Simulation summary

Crystal	Symmetry	Case	Theory	Remark	Result	measured
MgZnS2 (magnesium zinc sulfide)	P3m1	superlattice, 3/3 stacking	CHGNet 0.3.0 (machine-learned potential)	-	Hill shear modulus 11.99 GPa; VRH Young's modulus 33.64 GPa; Voigt-Reuss-Hill Poisson ratio ν_VRH 0.403; longitudinal sound speed in the polycrystalline material 5.003 km s⁻¹; transverse elastic wave velocity in the polycrystal 2.015 km s⁻¹; θD from the mean sound velocity 243.9 K	-
Ga4TeSeS2	P3m1	3 + 3 superlattice	MN12-SX	-	calculated energy band gap 1.01 eV	-
Mo-W-Al compound MoWAl10	P312	superlattice, 1/1 stacking	DFT-HSE06	-	density of states within about 0.4 eV of the Fermi energy 0.148 states/eV per atom; Hill shear modulus 108.9 GPa; VRH Young's modulus 257.1 GPa; highest zone-center phonon frequency of the computed cell 418.5 cm^-1; Voigt-Reuss-Hill Poisson ratio ν_VRH 0.181; longitudinal sound speed in the polycrystalline material 7.463 km s⁻¹	-
Zr-Nb-Fe compound ZrNbFe	Pmmn	superlattice, 2/2 stacking	MACE-MPA-0 (machine-learned potential)	-	E_f -0.03 eV per atom	-
RbScSeS	Pm	superlattice, 1/1 stacking	PET-OMAD-S (machine-learned potential)	-	K0 45 GPa	-
BaSrCaMgCd2Sb2As2	Cm	superlattice, 2/2 stacking	DFT-r2SCAN	-	E_f -0.94 eV per atom	-
IrFe2Co2Ni	P2	1 + 1 superlattice	DFT-PBEsol	-	E_f 0.02 eV per atom	-
CVMo	P-3m1	superlattice, 4/4 stacking	DFT-r2SCAN	-	mass per unit volume 7.519 g cm⁻³; mean nearest-neighbor separation 2.061 Å; a-axis lattice constant 2.973 Å; lattice constant c 18.34 Å; average distance from V to its 3 nearest neighbors 2.029 Å; average distance from Mo to its 3 nearest neighbors 2.111 Å	-
CsZnAs	P63/mmc	-	DFT-PBEsol	-	conduction-band effective mass 0.05 m_0	-
Lu2NiIrAl4	C2/m	2 + 2 superlattice	DFT-r2SCAN	-	mass per unit volume 8.401 g cm⁻³; mean nearest-neighbor separation 2.553 Å; a-axis lattice constant 9.889 Å; cell length b 4.070 Å; lattice constant c 13.92 Å; interaxial angle β in the conventional cell 90.04 degrees	-
Hf2GaC	R-3m	-	rMS-RPBEl	doubtful: it includes the strain energy of another functional's geometry	E_f -0.80 eV per atom	-
NbPtSi	Pnma	-	r²SCAN+rVV10+SOC	-	density of states within about 0.4 eV of the Fermi energy 0.526 states/eV per atom	-
ZrCoGe (zirconium cobalt germanide)	Pnma	-	DFT-r2SCAN	-	volume 15.3 Å^3/atom	-
Rh2AlGa	Fm-3m	1 + 1 superlattice	DFT (LDA)	-	density of states within about 0.4 eV of the Fermi energy 0.414 states/eV per atom	-
fluorite-type NiSi2	-	-	DFT-r2SCAN	-	volume 13.0 Å^3/atom	volume = 13.17 Å³/atom (diffraction)
Ca-Mg-La-Ga compound CaMgLa2Ga8	P-4m2	superlattice, 2/2 stacking	HSE12	-	volume 21.2 Å^3/atom	-
Zn2VSe2S2	C2	1 + 1 superlattice	DFT-HSE06	-	largest local spin magnetic moment μ_spin 1.140 Bohr magnetons	-
LaBrClI	Pm	superlattice, 1/1 stacking	DFT-PBEsol	-	directionally averaged hole effective mass (harmonic mean) 0.953 m_0; Hill shear modulus 16.10 GPa; VRH Young's modulus 41.01 GPa; highest zone-center phonon frequency of the computed cell 210.4 cm^-1; Voigt-Reuss-Hill Poisson ratio ν_VRH 0.274; longitudinal sound speed in the polycrystalline material 3.166 km s⁻¹	-
Eu2HFCl2	P-4m2	superlattice, 1/1 stacking	DFT-PBEsol	-	volume 18.0 Å^3/atom	-
In2AsP	P4/nmm	superlattice, 2/2 stacking	MACE-MPA-0 (machine-learned potential)	-	K0 71 GPa	-
SnZnS2 (tin zinc sulfide)	-	nanosheet, 2L, parallel orientation, S eclipsing S	HISS	doubtful	workfunction 3.20 eV	-
TaNbSe2S2	Cm	superlattice, 1/1 stacking	rVV10	-	volume 21.6 Å^3/atom	-
Sc2HfZrN4 (scandium hafnium zirconium nitride)	P4/mmm	superlattice, 1/1 stacking	DFT-r2SCAN	-	volume 11.6 Å^3/atom	-
TiGeO4	P-42_1m	superlattice, 2/2 stacking	DFT-HSE06	-	photon energy at which the absorption coefficient reaches 10 μm⁻¹ 4.673 eV; 589 nm reflectivity 13.81 %; absorption index k at 589 nm 0.000; refractive index at 193 nm 1.853	-